Simulation summary

* KVTe2O8 (C2/m): DFT (PBEsol) volume 16.4 Å³ per atom
* C6H12P2O8 (P-1, #2): r²SCAN+D3(BJ) volume 10.3 Å³ per atom
* Au3Cu2 intermetallic (R-3m, #166): DFT (r2SCAN) volume 15.5 Å³ per atom
* bcc Sn (Im-3m, #229): GFN1-xTB (tight binding) volume 19.6 Å³ per atom [lab value: Sn (I41/amd): volume 27.05 Å³/atom (diffraction)]
* Mn2IrN (manganese iridium nitride) (P-6m2, #187): DFT (r2SCAN) volume 10.0 Å³ per atom
* Cd2SnSSe2 (P-3m1): DFT (LDA) volume 21.9 Å³ per atom
* Br4Cl2LuY (C2, #5): SevenNet-l3i5+D3(BJ) (machine-learned potential) volume 32.4 Å³ per atom
* WMo3VC5 (Amm2), -2% uniaxial strain along [001]: CHGNet 0.3.0 (machine-learned potential) volume 10.2 Å³ per atom
* MgInF5 (magnesium indium fluoride) (Immm, #71): DFT (PBEsol) volume 13.8 Å³ per atom
* Li2SiO3 (Cmc21): DFT (PBEsol) volume 9.8 Å³ per atom [lab value: volume 9.83 Å³/atom (298 K, diffraction)]
* HfTi4MoSi4 (P4/m), -1.2% uniaxial strain along [110]: DFT (r2SCAN) volume 15.3 Å³ per atom
* NbW4Mo5 intermetallic (P4/mmm, #123), uniaxial strain ε = +2% along [001]: PET-MAD-S 1.6 (machine-learned potential) volume 16.2 Å³ per atom
* Ta2Ir intermetallic (I4/mmm, #139): vdW-DF-C09 volume 16.6 Å³ per atom
* Ba2F2O2Pt (I4/mmm, #139): SevenNet-l3i5 (machine-learned potential) volume 18.1 Å³ per atom
* H3LiO2 (C2/m, #12), -1.5% (001) biaxial strain: r²SCAN+D3(BJ) volume 7.0 Å³ per atom [lab value: unstrained H3LiO2 (C2/m): volume 7.59 Å³/atom (diffraction)]
* TaRh2Al intermetallic (P4/mmm, #123): hybrid DFT (HSE06) volume 14.3 Å³ per atom
* InSeBr (P21/m): PET-OMat-S+D3(BJ) (machine-learned potential) volume 27.9 Å³ per atom
* Pb4Zn3S7 (lead zinc sulfide) (R3m, #160): PET-OMat-S (machine-learned potential) (remark: doubtful: it relaxed to a cell whose proportions differ from the given one's by over 8%) volume 24.8 Å³ per atom
* Co5Ni3Pt2 (Amm2): DFT (PBEsol) volume 11.5 Å³ per atom
* TiPt2Ni intermetallic (I4/mmm, #139): PET-OMat-S (machine-learned potential) volume 14.3 Å³ per atom
* Ir5Ni3 (I-4m2), -0.8% biaxial strain in the (001) plane: hybrid DFT (HSE06) volume 12.7 Å³ per atom
* Bi2In3P (P4/mmm, #123): HISS volume 25.7 Å³ per atom
* Cs2Cu2ZrTe4 (cesium copper zirconium telluride) (C222, #21): PET-OMat-S (machine-learned potential) volume 34.7 Å³ per atom
* C16H11ClO (P1, #1), uniaxial strain ε = +0.75% along [010]: rVV10 volume 9.9 Å³ per atom [lab value: unstrained C16H11ClO (P1): volume 10.22 Å³/atom (100 K, diffraction)]